We ran r2SCANh on In2SiO5 in Pnnm and found that its average volume per atom is 14.2 Å³/atom. When Si31C33 in P-43m is calculated with HSE06, the average volume per atom is 10.1 Å³/atom. As measured, Ge (Fd-3m) has a volume of 22.63 Å³/atom (298 K, diffraction). We ran r2SCAN+rVV10 on monoclinic Ge in P2/m and found that its average volume per atom is 22.8 Å³/atom. We ran r2SCAN on Mn8Pd15Ge8H in F-43m and found that its average volume per atom is 14.6 Å³/atom. When W5Al8 in I4/m is calculated with r2SCAN, the average volume per atom is 15.3 Å³/atom. We ran r2SCAN on monoclinic Ca$_2$Ir$_2$In in C2/c and found that its average volume per atom is 22.4 Å³/atom. We ran r2SCAN on cubic Ca$_3$ZnO$_4$ in I-43m and found that its average volume per atom is 12.7 Å³/atom. When rhombohedral Th$_2$GeC in R-3m is calculated with r2SCAN+rVV10, the average volume per atom is 23.2 Å³/atom. When tetragonal Ta$_6$NbPdSe in P4/nmm is calculated with rev-vdW-DF2, the average volume per atom is 17.9 Å³/atom. When triclinic Li$_{11}$Ti$_5$O$_{16}$ in P-1 is calculated with r2SCAN, the average volume per atom is 8.8 Å³/atom. We ran r2SCAN on CaBiZnVO6 in P21 and found that its average volume per atom is 11.6 Å³/atom. We ran r2SCAN+rVV10 on Ni2Mo3O8 in P63mc and found that its average volume per atom is 10.7 Å³/atom. When tetragonal Cs$_2$Li$_5$SbTe$_2$ in I4/mmm is calculated with HSE06+D3, the average volume per atom is 25.2 Å³/atom. When trigonal Cs$_3$Ce(PO$_4$)$_2$ in P-3m1 is calculated with r2SCAN+U, the average volume per atom is 18.7 Å³/atom. When tetragonal CdAl$_2$F$_8$ in P4$_2$/n is calculated with r2SCAN+rVV10, the average volume per atom is 13.2 Å³/atom. When W16Mo15Sb in Immm is calculated with r2SCAN, the average volume per atom is 15.9 Å³/atom. We ran r2SCAN on HgZnGa3As3Se2 in Cc and found that its average volume per atom is 23.9 Å³/atom. When CaThBr6 in Pmma is calculated with r2SCAN+rVV10, the average volume per atom is 29.1 Å³/atom. We ran r2SCAN on tetragonal TiFe$_5$Al$_2$ in P4/mmm and found that its average volume per atom is 12.5 Å³/atom. When V4Au2C3 in P-3m1 is calculated with r2SCAN, the average volume per atom is 11.4 Å³/atom. In the lab, LaTaO4 (P21/c) shows a volume of 13.59 Å³/atom (diffraction). We ran r2SCAN on monoclinic LaTaO$_4$ and found that its average volume per atom is 13.7 Å³/atom. When orthorhombic ordered SnTe$_{0.5}$Se$_{0.5}$ in Pmc2$_1$ is calculated with optB88-vdW, the average volume per atom is 30.9 Å³/atom. When triclinic Ag$_{15}$CuNbP$_{15}$N$_{32}$ in P1 is calculated with r2SCANh, the average volume per atom is 11.1 Å³/atom. We ran r2SCAN+rVV10 on cubic Sc$_3$AsSe$_3$ in I4$_1$32 and found that its average volume per atom is 22.9 Å³/atom.